Computed values

[r2SCAN+rVV10] Bi3TiLa [#57]: shear modulus = 38 GPa, Young's modulus = 94 GPa
[DFT (r2SCAN)] Al4Mo2Zr [#139], (101) facet: surface energy = 1.9 J/m2
[DFT (r2SCAN)] elpasolite-type N2H8NaInF6, (210) facet: ionization energy = 8.3 eV
[DFT (r2SCAN)] Zn11Gd3 [#71]: volume = 18 Å³/atom; vs experimental value: volume 18.25 Å³/atom (diffraction)
[r2SCAN+rVV10] Bi3Se2Br [#139], spin-unpolarized: calculated band gap = 0.0 eV
[hybrid DFT (HSE06)] MoIn24As7Te24 [#8]: calculated band gap = 0.6 eV
[derived from HSE06 and from a hydrogen-like model (on r2SCAN's band mass)] ZnCdSi2As4 [#82], boron-on-silicon substitution: distance of the dopant's acceptor level from the nearer band edge = 0.03 eV
[DFT (r2SCAN)] ordered In0.75Ga0.25Sb [#121], (102) facet: adsorption energy of whole H2O in r2SCAN = -0.67 eV
[hybrid DFT (HSE06)] AlSc2Te [#63]: calculated band gap = 0.0 eV
[hybrid DFT (HSE06)] MgSrBaTeO6 [#216]: formation energy = -2.3 eV/atom
[hybrid DFT (HSE06)] magnesium orthovanadate [#64]: calculated least direct gap = 5.11 eV, density = 3.51 g/cm³, energy above competing phases = -21 meV/atom; vs experimental value: optical gap 3.85 eV (fundamental absorption boundary, optical absorption), density 3.473 g/cm³ (orthorhombic, calculated from X-ray cell)
[DFT (r2SCAN)] GaFeCo2 [#225]: density = 8.88 g/cm³, energy above competing phases = -14 meV/atom, cohesive energy = 4.48 eV/atom, states at Fermi level = 0.34 per eV per atom
[DFT (r2SCAN)] HgAg2BaF6 [#65]: formation energy = -2.1 eV/atom
[derived from HSE06, and from the study of doping limits (r2SCAN, against HSE06's band edges)] alpha-Zn2BaAs2: span between the two doping limits = 1.67 eV
[r2SCAN+rVV10] PtSbS [#198]: formation energy = -0.5 eV/atom
[hybrid DFT (HSE06)] Zn3TeS2 [#36]: formation energy = -0.8 eV/atom
[hybrid DFT (HSE06)] TiSc4Zn3Ag8F28 [#6]: calculated band gap = 1.1 eV
[r2SCAN+rVV10] IrTh3Te2 [#12]: density = 10.33 g/cm³, energy above competing phases = -17 meV/atom, cohesive energy = 6.57 eV/atom, states at Fermi level = 0.44 per eV per atom
[hybrid DFT (HSE06)] MgBa2AsP [#36]: calculated band gap = 1.6 eV
[the study of adsorption in HSE06 (starting from r2SCAN's structures)] HfZr3O [Pm-3m], (100) surface: adsorption energy of H by HSE06 = -0.96 eV
[DFT (r2SCAN)] RuBaO4 [#14], (001) facet: adsorption energy of H2O on a metal or metalloid ion = -0.69 eV, adsorption energy of CO on a metal or metalloid ion = -0.20 eV, adsorption energy of CO on a metal or metalloid ion less that of H2O = 0.49 eV
[the single-layer tool (HSE06, on r2SCAN+rVV10's structure)] InGeTe3 [P-31m]: band gap of a free layer in HSE06 = 1.62 eV
[DFT (r2SCAN)] Cu2SiTeSe2 [#44]: formation energy = -0.3 eV/atom
[DFT (r2SCAN)] Nd5Si3C [#193], (10-11) facet (remark: perhaps lowered by a distortion): surface energy = 0.9 J/m2
[DFT (r2SCAN)] Ni2DySi2 [#139]: density = 7.59 g/cm³, energy above competing phases = -59 meV/atom, states at Fermi level = 0.59 per eV per atom
[the study of doping limits (r2SCAN+rVV10, against HSE06's band edges)] La2Ba2Se5 [#63]: p-type doping limit above the valence-band top = 1.11 eV, n-type doping limit below the conduction-band bottom = -0.651 eV
[r2SCAN+rVV10, against HSE06's band edges] Mg3HgTe4 [P-43m], interstitial Zn: defect's donor level, below the conduction-band bottom = 0.26 eV, defect's deepest level, from the nearer band edge = 0.34 eV
[hybrid DFT (HSE06)] Hf3GeO8 [#121]: static dielectric constant = 22
[r2SCAN+U] AlNiAg2F7 [#74]: elongation of the equilibrium shape = 1.1, flatness of the equilibrium shape = 1.1, share of the equilibrium shape on its main form of face = 47 %, mean surface energy of the equilibrium shape = 0.68 J/m², formation energy of a 5 nm particle = -2.420 eV per atom, sphericity of the equilibrium shape = 0.909
[r2SCAN+rVV10] HgCN5H2 [P21/c]: shear modulus = 9 GPa, Young's modulus = 26 GPa
[r2SCAN+D4] Hf3Se2 [I4/mmm]: volume = 21 Å³/atom
[a hybrid's calculation of manganese's light (HSE06 ΔSCF on r2SCAN+U's structure, scaled to measurement)] BaSr2MgSi2O8 [P-3m1]: energy of Mn²⁺'s emission = 1.933 eV